First-principles data

Crystal, Space group, System, Functional, Remark, Result, observed
In2SnS, "I-42d, No. 122", +2.25% uniaxial strain parallel to [110], PBEsol, -, lowest q = 0 optical phonon frequency ν_opt (minus sign if imaginary) 37.42 1/cm, -
NaCuS, "P-6m2, No. 187", -, r2SCAN, -, formation enthalpy -0.8 eV/atom, -
zinc-blende CdSe, F-43m, -, PBEsol, -, atomic volume 28 Å³/atom, CdSe (P63mc): volume 28.05 Å³/atom (diffraction)
Cu4Pt, "C2/m, No. 12", -, SevenNet-l3i5 (machine-learned potential), -, stiffness matrix element C44 65.50 GPa; Poisson's ratio (Hill) 0.385; isotropic aggregate V_P 4.332 km/s; aggregate shear-wave velocity V_S 1.871 km/s; Debye temperature from elastic constants 270.6 K, -
barium triselenide (BaSe3), "C2/m, No. 12", -, PET-OMat-S (machine-learned potential), -, formation enthalpy -1.0 eV/atom, -
Pd3CoAg2, "P4/mmm, No. 123", -, r2SCAN, -, net magnetic moment μ 0.5 Bohr magnetons per atom, -
Hf2ZrS3Se3, "P3m1, No. 156", -, HSE06+D3, -, lowest q = 0 optical phonon frequency ν_opt (minus sign if imaginary) 13.32 1/cm, -
CdGa2O4, P-42m, -, SevenNet-0 (machine-learned potential), without LO-TO splitting, maximum zone-center phonon frequency (no LO-TO splitting) 630 1/cm, -
Ga2AlP2Sb, "I-4m2, No. 119", -, evGW0@r2SCAN, -, calculated band gap 1.5 eV, -
sodium carbide (NaC), "Immm, No. 71", -, HSE06, -, calculated minimum direct band gap 4.839 eV, -
PtPdTe3S, "P3m1, No. 156", -, r2SCAN+D3(BJ), -, "near-Fermi-level density of states (DOS, window half-width ≈ 0.2 eV) 0.456 states/eV per atom; modulus of rigidity (Hill average) 30.71 GPa; Young's modulus E in the Hill approximation 79.09 GPa; stiffness matrix element C11 146.9 GPa; stiffness matrix element C12 55.30 GPa; stiffness matrix element C13 38.11 GPa", -
CdHg2BeTe4, "I-4, No. 82", -, MACE-MPA-0 (machine-learned potential), -, formation enthalpy -0.3 eV/atom, -